DFT results

1. magnesium telluride (Pm-3n, cubic): an optimally tuned hybrid (PBE-based) tuned amount of Fock exchange in the short range 43.2 %, spread of the Wannier function used for tuning 2.95 Å²
2. Nb$_{2}$O$_{9}$V$_{4}$ (Cc, monoclinic): DFT (r2SCAN) magnetization allowing for noncollinear spins 0.10 T, m$_{net}$ per magnetic atom (spins free to rotate) 0.36 μB
3. SiVZr$_{2}$ (Pbcm, orthorhombic): DFT (r2SCAN) calculated bandgap energy 0.00 eV
4. Cd₅TiK (P3m1): DFT (r2SCAN) net magnetization 0.01 Bohr magnetons per atom
5. CoO$_{6}$PdZr (P2$_{1}$, monoclinic): r2SCAN+U (remark: the magnetic order is undecided) net magnetization 0.11 Bohr magnetons per atom
6. Be$_{2}$InN$_{5}$Si$_{2}$ (P2$_{1}$, monoclinic): DFT (r2SCAN) calculated direct band gap 4.06 eV
7. MgMn3O4 (P-43m): r2SCAN+U largest atom-resolved magnetic moment 4.02 μB, spontaneous magnetization 0.00 T, energetic preference for ferromagnetism over the lowest-lying alternative ordering -142 meV per magnetic atom
8. AsRuV (F-43m, cubic): DFT (r2SCAN) elastic shear modulus 63 GPa, Young's modulus 170 GPa
9. Ca$_{2}$F$_{10}$Mn$_{3}$ (R-3m, rhombohedral): r2SCAN+U largest atom-resolved magnetic moment 4.40 μB, spontaneous magnetization 0.00 T, energetic preference for ferromagnetism over the lowest-lying alternative ordering -4 meV per magnetic atom
10. V3Mn6C (I4/mmm), (110) surface: DFT (r2SCAN) WF 4.51 eV
11. GdIrO3 (Pnma): DFT (r2SCAN) calculated density 11.32 g/cc, formation energy with respect to competing phases 155 meV atom⁻¹, cohesive energy E$_{c}$ 6.09 eV per atom
12. GeRh$_{2}$S$_{5}$ (C2, monoclinic): r2SCAN+rVV10 average volume per atom 19.3 Å^3/atom
13. Ba$_{3}$LiO$_{6}$Ru (R-3c, rhombohedral): DFT (r2SCAN) largest atom-resolved magnetic moment 1.58 μB, spontaneous magnetization 0.00 T, energetic preference for ferromagnetism over the lowest-lying alternative ordering -20 meV per magnetic atom
14. S$_{4}$Sc$_{3}$ (Cmmm, orthorhombic), pH: 7: a Pourbaix diagram (r2SCAN, with tabulated energies of ions and oxides) Pourbaix decomposition energy at pH 7 and 1.23 V 5.50 eV per atom, fraction of non-O, non-H atoms dissolved or released as gas at pH 7 and 1.23 V 57 %, Pilling–Bedworth ratio for the O-containing solids formed at pH 7 and 1.23 V 0.6
15. CuSc2O4 (C2/c): r2SCAN+rVV10 calculated bandgap energy 1.69 eV
16. Be$_{12}$C$_{10}$Mg$_{2}$Ta$_{3}$ (P4/mmm, tetragonal): DFT (PBEsol) bulk modulus K 197 GPa
17. AsLi$_{4}$N$_{3}$ (Ibca, orthorhombic): DFT (r2SCAN) calculated bandgap energy 3.66 eV
18. BaV2O2F8 (P-1): G0W0@r2SCAN minimum direct G0W0 band gap (r2SCAN starting point) 7.92 eV, offset of the smallest direct gap above the band gap in G0W0 starting from r2SCAN 0.00 eV
19. ordered Hg$_{0.4}$Zn$_{0.6}$O (Pc, monoclinic): r2SCAN+rVV10 calculated density 8.44 g/cc, cohesive energy E$_{c}$ 3.24 eV per atom
20. delta-tungsten mononitride: DFT (r2SCAN) bulk modulus K 402 GPa [expt.: bulk modulus 383 GPa]
21. CoMn2WO6 (P-1): r2SCAN+U average volume per atom 11.6 Å^3/atom
22. Zr4CN3 (Pm-3m): DFT (r2SCAN) average volume per atom 12.3 Å^3/atom
23. Ta3W (Pm-3n), (221) surface: DFT (r2SCAN) surface energy σ 2.90 J m⁻²
24. orthorhombic lanthanum iron oxide: r2SCAN+U net magnetization 0.00 Bohr magnetons per atom [expt.: saturation moment per atom 0.0088 μB (orthorhombic perovskite, single crystal, in a saturating field, weak ferromagnetic moment of canted antiferromagnet)]